| Crystal | Symmetry | System | Theory | Remark | Result | observed |
|---|---|---|---|---|---|---|
| Si₄C₂SnGe | I4̄ | - | MACE-MPA-0 (machine-learned potential) | - | bulk modulus 103 GPa | - |
| face-centered cubic copper (111) | - | 8.4 Å film | LDA | - | average DOS within approximately ±0.2 eV of the Fermi level 0.345 states/eV per atom | - |
| GaAl2Sb3 | P3m1 | (11-20) surface, 4.4 Å film | PBE | - | E_vac − E_VBM 5.04 eV | - |
| K2BrI | P4/mmm | (110) surface, 8.9 Å film | PBE | - | theoretical Eg 3.25 eV | - |
| CoPdNi (110) | I4mm | 7.3 Å film | PBEsol | - | net magnetic moment μ 1.00 μ_B/atom | - |
| In₂WO₆ (001) | P4₂/mnm | 19.3 Å film | WC | - | E_vac − E_VBM 4.63 eV | - |
| hafnium oxide (HfO₂) | P2₁2₁2 | - | optB88-vdW | - | average volume per atom 11.0 Å³/atom | HfO2 (P21/c): volume 11.53 Å³/atom (diffraction) |
| InAl₃C₃ | P6̄m2 | - | r²SCAN | - | average DOS within approximately ±0.4 eV of the Fermi level 0.215 states/eV per atom | - |
| GaAlSb2 | P-4m2 | - | PET-OMat-S (machine-learned potential) | - | average volume per atom 30.1 Å³/atom | - |
| rock-salt chromium nitride | - | - | PBEsol | not the ground state | average DOS within approximately ±0.4 eV of the Fermi level 1.003 states/eV per atom; spin polarization near the Fermi level 50.32 %; maximum site-projected spin moment 1.915 μB | ordered moment 2.4 μB (for Cr, in the orthorhombic phase below the Néel point, by neutron diffraction) |
| TaMoSe₄ | Cm | - | PBE | - | average DOS within approximately ±0.2 eV of the Fermi level 0.526 states/eV per atom | - |
| InSc₂N₃ | I4/mmm | - | LDA | - | theoretical Eg 0.36 eV | - |
| 2H-vanadium disulfide | P6₃/mmc | two-dimensional structure, 2 layers | PBE+D3(BJ) | - | net magnetic moment μ 0.30 μ_B/atom | - |
| α-PbO | P4/nmm | sheet, 2 layers | LDA | - | cleaving energy 0.33 J m-2 | - |
| lithium hydrosulfide (LiHS) | Pmc2₁ | Br_{S} (site 1 of 2), 1 in 8 | r²SCAN | - | net μ_spin per cell 1 μB; maximum site-projected spin moment 0.345 μB | - |
| CaCdF₄ | C2/m | - | PBEsol | - | closest atom–atom distance 2.338 Å | - |